In3Al2N4As (space group R3m), -1% biaxial strain in the (10-10) plane; MS-B86bl; computed band gap 0.0 eV
SrCu<sub>2</sub>O<sub>2</sub> (space group I4<sub>1</sub>/amd, tetragonal), under biaxial strain of +0.5% in the (001) plane; HSE06 hybrid DFT; computed band gap 3.2 eV; vs experiment: unstrained SrCu2O2 (tetragonal, I41/amd): optical gap 3.3 eV (direct, approximate)
Ag2ZnGeS4 (space group Pc); DD-PBE0; computed band gap 2.3 eV; vs experiment: Ag2ZnGeS4 (phase not stated): band gap 2.5 eV (powder)
TaNiAl (space group P-6m2, hexagonal); HSE06 hybrid DFT; computed band gap 0.0 eV
SrInClBr<sub>2</sub> (space group P2<sub>1</sub>/m, monoclinic); WC; computed band gap 2.9 eV
TaMoCN (space group Pmm2, orthorhombic); HSE12; computed band gap 0.0 eV
rhombohedral KZn4P3 (space group R-3m, No. 166); HSE06 hybrid DFT; computed band gap 1.1 eV
MgZnO<sub>2</sub> (space group P4/mmm, tetragonal), uniaxial strain ∥ [110]: -0.5%; DFT (PBEsol); computed band gap 1.6 eV; vs experiment: Mg0.5Zn0.5O (alloy): band gap 4.5 eV (film, metastable solid solution)
In<sub>2</sub>Ga<sub>2</sub>S<sub>3</sub>Se (space group R3m, rhombohedral), (0001) biaxial strain, ε<sub>∥</sub> = +2%, ε<sub>⊥</sub> = 0; optB88-vdW; computed band gap 0.3 eV
MgAl<sub>2</sub>O<sub>4</sub> (space group Cmcm, orthorhombic); HSE06 hybrid DFT; computed band gap 7.2 eV
B<sub>3</sub>N<sub>2</sub>As (space group P3m1, trigonal), under 6 GPa; HISS; computed band gap 0.0 eV
SiGeS<sub>2</sub>Se<sub>2</sub> (space group P1, triclinic); PBE0; computed band gap 3.7 eV
NiAs-type SnCu (space group P63/mmc); HSE03; computed band gap 0.0 eV
Ga<sub>2</sub>AlP<sub>2</sub>As (space group P3m1, trigonal), (0001) biaxial strain, ε<sub>∥</sub> = +3.6%, ε<sub>⊥</sub> = 0; r2SCAN meta-GGA; computed band gap 1.3 eV
LaFe<sub>2</sub>Ge<sub>2</sub> (space group I4/mmm, tetragonal), uniaxial strain ∥ [100]: +0.8%; HSE06 hybrid DFT; computed band gap 0.0 eV; vs experiment: unstrained LaFe2Ge2 (I4/mmm): band gap 0 eV (a metal, no gap)
ZnYSn<sub>2</sub> (space group P4/mmm, tetragonal); HSE06 hybrid DFT; computed band gap 0.0 eV
CaMg3Sb2N6 (space group P1); HISS+SOC; computed band gap 3.4 eV
ZnCd<sub>3</sub>SeS<sub>2</sub>Te (space group Cm, monoclinic); HSE06 hybrid DFT; computed band gap 1.0 eV
AgCu<sub>2</sub>SbTe<sub>4</sub> (space group I-42m, tetragonal), under biaxial strain of +0.75% in the (110) plane; r2SCAN+D3(BJ); computed band gap 0.0 eV
ZnSe (space group R3m, rhombohedral), under biaxial strain of +2% in the (0001) plane; r2SCAN meta-GGA; computed band gap 1.7 eV; vs experiment: unstrained ZnSe (zincblende, F-43m): band gap 2.7 eV (298 K)
pyrite-type SiN<sub>2</sub>, (001) biaxial strain, ε<sub>∥</sub> = +2.4%, ε<sub>⊥</sub> = 0; HSE06 hybrid DFT; computed band gap 6.4 eV
In<sub>2</sub>B<sub>2</sub>AsSb<sub>3</sub> (space group Pmm2, orthorhombic); HSE06 hybrid DFT; computed band gap 0.0 eV
GdVO4 (space group I41/amd); HSE06 hybrid DFT; computed band gap 4.6 eV
KAlSiO<sub>4</sub> (space group I-4, tetragonal); DFT-LDA; computed band gap 4.9 eV
Nb4S3Se5 (space group P3m1); optB86b-vdW; computed band gap 0.0 eV
TiCoNiGa (space group I-4m2), at 4 GPa; HSE06 hybrid DFT; computed band gap 0.0 eV
TiNiCuSi<sub>2</sub> (space group I-4m2, tetragonal), at the lattice parameters of ZrNiCuSi<sub>2</sub>; HSE06 hybrid DFT; computed band gap 0.0 eV
Mo<sub>4</sub>Rh<sub>3</sub>Pt (space group Fmm2, orthorhombic); DFT (PBEsol); computed band gap 0.0 eV
AlBAs<sub>2</sub> (space group P-4m2, tetragonal); HSE06 hybrid DFT; computed band gap 1.4 eV
Ca<sub>3</sub>STe<sub>2</sub> (space group P-3m1, trigonal), at the lattice parameters of Sr<sub>3</sub>STe<sub>2</sub>; M08-HX; computed band gap 4.7 eV
BiPTe<sub>2</sub>S (space group P2/m, monoclinic); HSE06+D3(BJ); computed band gap 0.2 eV
CaCu<sub>2</sub>Si (space group R-3m, rhombohedral); r2SCAN+SOC; computed band gap 0.0 eV